DFT results

crystal	space group	case	method	cell volume per atom [Å³ per atom]	observed
γ-CuTi	P4/nmm, no. 129	-	PET-OMAD-S (machine-learned potential)	13.8	volume = 14.22 Å³/atom (diffraction)
WVN₂	Pmm2, no. 25	-0.8% [001] uniaxial strain	PBE	9.5	-
NiGd	Cmcm, no. 63	-3.6% [001] uniaxial strain	PBE	20.6	unstrained NiGd (Cmcm): volume = 20.62 Å³/atom (diffraction)
Fe2Co6NiSi3	I4/mmm	+1% uniaxial strain along [100]	PBEsol	10.6	-
SnZr₂Sr₃O₉	P4/mmm, no. 123	pressurized to 3 GPa	PET-OMat-S (machine-learned potential)	14.1	-
α-gallium nitride	-	-0.5% [0001] uniaxial strain	GFN1-xTB (tight binding)	12.9	unstrained GaN (P63mc): volume = 11.52 Å³/atom (diffraction)
silver aluminum telluride	I-42d, no. 122	-	revTPSS	30.5	volume = 29.31 Å³/atom (diffraction)
CuSn4	I4/mmm	-	PBE	24.5	-
Ga₃InSc₂N₆	Pm, no. 6	-	PBEsol	10.6	-
Cr₅B₂Si	I4/mcm, no. 140	-	r²SCAN	9.9	-
GeSi₂C₃	P6₃mc, no. 186	-	MACE-MPA-0 (machine-learned potential)	11.1	-
NiCs₃F₅	P4/mbm, no. 127	-	r²SCAN	22.1	-
Pb₉Ni₂K	P6/mmm, no. 191	-	PBE	30.7	-
Mg2AsI	R3m	-3% uniaxial strain along [11-20]	SCAN	31.3	-
CuNaCl₂	Amm2, no. 38	-	PET-OMAD-S (machine-learned potential)	19.2	-
titanium dioxide	Fd-3m, no. 227	-	r²SCAN	24.2	TiO2 (P42/mnm): volume = 10.40 Å³/atom (diffraction)
PbHfSr₂O₆	P4/mmm, no. 123	-	PBEsol	14.4	-
half-Heusler yttrium platinum bismuthide	-	-1% [111] uniaxial strain	PBE	25.5	-
CuPtAsS₂	Cmc2₁, no. 36	+1.2% [010] uniaxial strain	PET-MAD-S 1.6 (machine-learned potential)	17.7	unstrained CuPtAsS2 (Cmc21): volume = 17.45 Å³/atom (diffraction)
eta2-AlCu	C2/m	+2% biaxial strain in the (001) plane	r²SCAN	14.0	unstrained AlCu (C2/m): volume = 14.03 Å³/atom (diffraction)
AlB₅N₄As₂	P3m1, no. 156	-	r²SCAN+rVV10	11.0	-
Ti₃SrO₆	P4/mmm, no. 123	-	PBEsol+U	11.8	-
trigonal Te	P3121	-	optB88-vdW	34.7	volume = 33.99 Å³/atom (diffraction)
InScO3	R-3c	-	MACE-MPA-0+D3(BJ) (machine-learned potential)	12.5	-
LiBaF3	Pm-3m	-	SevenNet-0 (machine-learned potential)	13.4	-
HfTi3Si3Ge	Pm	+3.6% biaxial strain in the (010) plane	PBE	16.5	-
Mg₅Cd₃	Pmm2, no. 25	-	PET-MAD-S 1.6 (machine-learned potential)	21.4	-
CuInAl	Amm2	+1% uniaxial strain along [100]	PBE	17.7	-
TbFeAl2B3	P63mc	-	PBE	14.1	-
Janus SnSSe	P3m1, no. 156	-	PBE+D3(BJ)	24.0	-
rutile-type cobalt(II) fluoride	-	-	PW91	12.0	volume = 11.68 Å³/atom (293 K, diffraction)
NbCrMo4N6	P3m1	-	PET-OMat-S (machine-learned potential)	10.0	-